Computed values

HSE06 predicts that InAl5As3P3 [P3m1] (at 1.5 GPa) has a cell parameter a of 3.961 Å, a lattice parameter c of 19.47 Å, a theoretical density of 3.561 g cm⁻³, a mean distance to the closest neighbouring atom of 2.397 Å, a shortest center-to-vertex distance in the P coordination polyhedron of 2.357 Å and a longest P–X distance (X = first-shell neighbor) of 2.402 Å.
r2SCAN predicts that RuNi2Al3 [P-3m1] (-0.75% biaxial strain in the (11-20) plane) has a cell parameter a of 4.089 Å, a lattice parameter c of 5.014 Å, a theoretical density of 6.804 g cm⁻³, a mean distance to the closest neighbouring atom of 2.483 Å, a shortest center-to-vertex distance in the Ni coordination polyhedron of 2.470 Å and a longest Ni–X distance (X = first-shell neighbor) of 2.526 Å.
r2SCAN gives LaCo2B2 [I4/mmm] (+3% uniaxial strain along [001]) a cell parameter a of 3.561 Å, a lattice parameter c of 10.56 Å, a theoretical density of 6.901 g cm⁻³, a mean distance to the closest neighbouring atom of 2.196 Å, a shortest center-to-vertex distance in the B coordination polyhedron of 1.972 Å and a longest B–X distance (X = first-shell neighbor) of 1.972 Å. In experiments on unstrained LaCo2B2 (I4/mmm), a = 3.61, c = 10.2 Å (polycrystal, powder X-ray diffraction).
PBEsol predicts that Hg3SeTe2 [I-4m2] has a cell parameter a of 4.537 Å, a lattice parameter c of 19.06 Å, a theoretical density of 7.924 g cm⁻³ and a mean distance to the closest neighbouring atom of 2.751 Å.